Task: estimate the PBE+D3(BJ) result for a neutral Mg vacancy (3-fold site) in Li2Mg2BiAs (space group Pmm2) (36-atom cell).
Answer: density of states within about 0.4 eV of the Fermi energy 0.183 states/eV per atom

Q: What does BLYP give for nitrogen replacing oxygen (N_{O}) (site 3 of 4) in orthorhombic zinc metasilicate (space group Imm2, no. 44) (1 of 30 replaced)?
A: The M_tot per cell is 1 μB and the largest atomic spin magnetic moment is 0.666 μB.

Task: estimate the GGA-PBE result for CuAl2-type chromium diantimonide (101) (space group I4/mcm, no. 140) (slab thickness = 8.6 Å).
Answer: total magnetic moment per atom 0.80 μB/atom

Task: estimate the GGA-PBEsol result for the (11-20) surface of MnCoS2 (space group R-3m) (3.4 Å film) (remark: doubtful).
Answer: ⟨dNN⟩ 2.165 Å, distance between the top and bottom atomic planes of the slab 2.251 Å and minimum atomic pair distance r_min 2.149 Å

Task: estimate the SevenNet-l3i5 (machine-learned potential) result for hexagonal HfSe (space group P6̄m2, no. 187).
Answer: cell volume per atom 19.6 Å^3/atom

Task: estimate the r²SCAN result for titanium replacing niobium (Ti_{Nb}) in trigonal barium magnesium niobate (space group P3̄m1, no. 164) (doped with 16.7% titanium).
Answer: calculated largest Eg near the Fermi energy 3.242 eV and calculated ε(lowest unoccupied) − ε(highest occupied) 0.000 eV

Task: estimate the PBEsol+D3(BJ) result for Sr substituting for La in LaLuO2S (space group P3m1) (under +1.5% of biaxial strain in the (0001) plane (on the ordered crystal's own axes), 1 in 7).
Answer: M_tot per cell 1 μB and largest atomic spin magnetic moment 0.178 μB

Task: estimate the GGA-PBEsol result for the (100) surface of Cd3SSe2 (space group Imm2) (8.6 Å film).
Answer: ionization potential 5.86 eV

Q: What does GGA-PBEsol give for tetragonal Ge₃PtSr (100) (space group I4mm, no. 107) (slab thickness = 6.7 Å)?
A: The ⟨dNN⟩ is 2.629 Å, the distance between the top and bottom atomic planes of the slab is 4.701 Å and the minimum atomic pair distance r_min is 2.429 Å.

Task: estimate the GGA-PBEsol result for monoclinic CuInSSe (010) (space group Cc, no. 9) (slab thickness = 4.0 Å).
Answer: E_vac − E_CBM 4.02 eV

Task: estimate the DFT-LDA result for monoclinic ordered Al₁.₅Ga₀.₅NP (space group Pm, no. 6) (remark: doubtful: it includes the strain energy of another functional's geometry).
Answer: formation energy from the elements -0.72 eV atom⁻¹

Task: estimate the r2SCAN+rVV10 result for rhombohedral AsGa₇Sb₆ (space group R3m, no. 160).
Answer: density of states within about 0.4 eV of the Fermi energy 0.025 states/eV per atom

Task: estimate the DFT-LDA result for cubic indium nitride (110) (slab thickness = 7.1 Å).
Answer: calculated electronic band gap 0.60 eV
In experiments on bulk InN (zincblende, F-43m), the band gap is 0.61 eV (direct).

Q: What does PBE+D3 give for Ge substituting for Si in SiO2 (space group I41/amd) (1 in 10) (remark: doubtful: it includes the strain energy of another functional's geometry)?
A: The energy of substitution is 3.49 eV.

Q: What does GGA-PBE give for the (10-10) surface of HfN (space group P63/mmc) (13.6 Å film)?
A: The WF is 3.84 eV.
In experiments on HfN (Fm-3m), the work function is 3.7 eV.

Task: estimate the GGA-PBE result for tetragonal AlNbRu₂ (110) (space group P4/mmm, no. 123) (slab thickness = 4.4 Å).
Answer: surface energy σ 2.20 J/m²

Q: What does HSE06@PBE give for F substituting for O in NaNO2 (space group Imm2) (1 in 16)?
A: The calculated largest Eg near the Fermi energy is 2.986 eV, the calculated ε(lowest unoccupied) − ε(highest occupied) is 2.986 eV, the M_tot per cell is 1 μB and the largest atomic spin magnetic moment is 0.266 μB.
Experimentally, undoped NaNO2 (Imm2) has an optical gap of 3.22 eV (77 K, optical absorption onset).

Task: estimate the r2SCAN+D4 result for a sheet of AlSe (space group C2/m) (1 layer).
Answer: hole effective mass mh* harmonically averaged over directions 0.751 m_0

Task: estimate the GGA-PBE result for monoclinic Ge₃PbSi₂Sn₆ (100) (space group C2, no. 5) (slab thickness = 13.3 Å).
Answer: ionization potential 4.44 eV

Task: estimate the r2SCAN+D3(BJ) result for nitrogen replacing oxygen (N_{O}) (site 6 of 6) in orthorhombic O₈Sn₇Zn (space group Pmm2, no. 25) (doped with 6.25% nitrogen).
Answer: unit-cell edge length a 3.838 Å, lattice constant b 7.506 Å, cell parameter along the c axis 9.396 Å, average bond length at the dopant site (4 nearest neighbors) 2.172 Å and relative change in mean atomic volume -1.424 %

Task: estimate the PBE+D3(BJ) result for a neutral Ge vacancy (site 5 of 5) in SiGe5N8 (space group Cc) (28-atom cell).
Answer: calculated largest Eg near the Fermi energy 1.756 eV and calculated ε(lowest unoccupied) − ε(highest occupied) 0.000 eV

Q: What does SCAN give for hexagonal Ge₂Hf₃Rh₃Si (space group P6̄, no. 174) (remark: doubtful: it includes the strain energy of another functional's geometry)?
A: The formation energy from the elements is -1.05 eV atom⁻¹.

Q: What does HSE03 give for InAlO3 (space group R3c)?
A: The calculated electronic band gap is 3.59 eV.

Task: estimate the PET-OMAD-S+D3(BJ) (machine-learned potential) result for tin replacing phosphorus (Sn_{P}) in trigonal As₂Ga₃P (space group P3m1, no. 156) (1 of 4 replaced).
Answer: energy of substitution 1.64 eV